Simulation summary

| Compound | Symmetry | System | Method | Volume [Å³/atom] | observed |
|---|---|---|---|---|---|
| trigonal Nb4W5 | P-3m1 | - | GGA-PBEsol | 16 | - |
| rhombohedral S | R-3 | at 0.5 GPa | r²SCAN+D3(BJ) | 22 | S (R-3) at ambient pressure: volume = 24.10 Å³/atom (diffraction) |
| orthorhombic HfZr2C | Cmmm | - | LDA | 18 | - |
| Ag2GaAl2 | P-3m1 | - | LDA | 17 | - |
| orthorhombic MoRh2Pt | Cmmm | - | HSE06 | 14 | - |
| tetragonal magnesium boron nitride | P4/mmm | biaxially strained by -1% in the (001) plane | LDA | 10 | unstrained Mg3BN3 (P63/mmc): volume = 12.46 Å³/atom (diffraction) |
| orthorhombic lithium hydrosulfide | Ama2 | - | PET-OMAD-S (machine-learned potential) | 15 | volume = 15.90 Å³/atom (diffraction) |
| Mg2NiCu | Fm-3m | - | r²SCAN | 14 | - |
| orthorhombic HfCu3Se2S2 | Cmm2 | - | PET-MAD-S 1.6 (machine-learned potential) | 22 | - |
| trigonal ordered Sn0.5Ge0.5 | P-3m1 | P = 4 GPa | vdW-DF3-opt1 | 27 | - |
| tetragonal Ba2ScAsS5O | I4mm | - | r²SCAN | 22 | - |
| BaPbBO3Br | P3 | +1.2% biaxial strain in the (0001) plane | GGA-PBEsol | 23 | - |
| tetragonal Zn3SnS4 | I-42m | - | HSE06 | 23 | - |
| orthorhombic Al3GaN2As2 | Cmm2 | - | r²SCAN | 16 | - |
| cubic ordered Ge0.5Si2.5N4 | F-43m | -0.8% strain applied along the [111] axis | r²SCAN+D3(BJ)-ATM | 8 | - |
| Au2AgZn | P4/mmm | - | GGA-PBEsol | 16 | - |